CsCu2I3 (#63); optB88-vdW; calculated band-gap energy 1.81 eV
antifluorite magnesium germanide (#225); HSE06; calculated smallest direct gap 1.70 eV [observed: smallest direct gap 1.6 eV (fluorite, Γ15 to Γ1 transition, from optical spectra)]
LiZnP (lithium zinc phosphide) (#216), r2SCAN-optimized structure; G0W0 from r²SCAN; calculated band-gap energy 2.14 eV [observed: band gap 2.04 eV (optical measurement at room temperature)]
EuVO4 (europium orthovanadate) (#141); r²SCAN0; lattice parameter a 7.208 angstrom; lattice parameter c 6.331 angstrom [observed: a = 7.236, c = 6.366 Å (powder XRD at ambient conditions)]
Na2SiO3 (sodium metasilicate) (#36); r²SCANh; atomic volume 12.7 Å³ per atom [observed: volume 12.58 Å³/atom (diffraction)]
CoSn-type RhPb; PET-MAD (a learned potential that was trained on r²SCAN), at its own relaxed structure and not DFT's; formation enthalpy -0.15 eV per atom [observed: formation enthalpy -33 kJ/mol (high-temperature direct synthesis calorimetry)]
spinel zinc cobaltite; PBE; lattice parameter a 8.152 angstrom [observed: a = 8.124 Å (spinel)]
1T-iron(II) iodide; r²SCAN+D3 (remark: D3 may have made this false); atomic volume 31.6 Å³ per atom